DFT results

Within DD-r2SCANH, N₂OTi₂ (P1) is found to have a theoretical bandgap energy of 2.0 eV.
Within OFR2, Co (Im-3m) is found to have a maximum local moment m_max of 1.90 μB, a Js of 1.97 T, a magnitude of the spin polarisation P at the Fermi energy of 75 % and a min(E_non-FM) − EFM of 280 meV per magnetic atom. As measured, Co (Im-3m) has an ordered moment of 1.7 μB (film, for Co). As measured, Co (bcc, Im-3m) has a saturation magnetisation of 0.901 T (1.1 nm film on GaAs(001)).
Mg2HgCdS4 (I-42m) was studied in HSE, where its net spin moment equals 0.0 Bohr magnetons per atom.
As₂NiO₆ (P-31m) was studied in r²SCAN, where its enthalpy of formation equals -1.3 eV atom⁻¹.
Within HSE, CdGa₄O₇ (C2/c) is found to have a theoretical min. direct gap of 3.78 eV, a theoretical Eg (with SOC) of 3.78 eV, a theoretical density of 5.23 g/cm3 and a decomposition energy ΔEd (compound minus competing phases) of -10 meV/atom.
Within r2SCAN with spin-orbit coupling, KNbSe₂ (P6₃/mmc) (temperature: 600, doping: 19) is found to have a transport effective mass at an electron density of 10¹⁹ cm⁻³ and 600 K of 0.97 mₑ, a maximum n-type power factor at 600 K (τ = 10 fs) of 60.0 μW/(cm K²), a best-axis power factor S²σ at optimal electron doping at 600 K for a relaxation time of 10 fs of 63.5 μW/(cm K²), a hole conductivity effective mass at 600 K and a carrier concentration of 10¹⁹ cm⁻³ of 0.73 mₑ, a maximum p-type power factor at 600 K (τ = 10 fs) of 18.8 μW/(cm K²) and a (S²σ)_max for hole doping along the highest-PF axis (CRTA, τ = 10 fs, T = 600 K) of 30.6 μW/(cm K²).
ZnInAlS4 (I-4) was studied in r2SCAN+rVV10, where its average volume per atom equals 22 Å3/atom.
monoclinic digallium trisulfide was studied in r2SCAN+rVV10, where its net spin moment equals 0.0 Bohr magnetons per atom.
YZnGe (P63/mmc) was studied in G₀W₀@r2SCAN, where its G0W0 electron lifetime at 2 eV equals 9.6 fs, its electron λ_inel (2 eV, G₀W₀) equals 4.0 nm, its electron λ_inel (5 eV, G₀W₀) equals 1.0 nm, its inelastic lifetime τ of 2 eV holes in the G0W0 approximation equals 9.7 fs and its G0W0 hole inelastic mean free path at 2 eV equals 4.24 nm.
normal spinel manganese gallium oxide was studied in r²SCAN, where its maximum local moment m_max equals 3.99 μB, its Js equals 0.00 T and its min(E_non-FM) − EFM equals -34 meV per magnetic atom. Experimentally, it has an ordered moment of 3.6 μB (spinel, for Mn, Mn2+ on tetrahedral A sites, neutron diffraction).
Within rev-vdW-DF2, SeTeW (C2/m) is found to have a net spin moment of 0.0 Bohr magnetons per atom.
GeNbTe₆ (Pm) was studied in r2SCAN+rVV10, where its G equals 16 GPa and its Young's modulus of elasticity equals 41 GPa.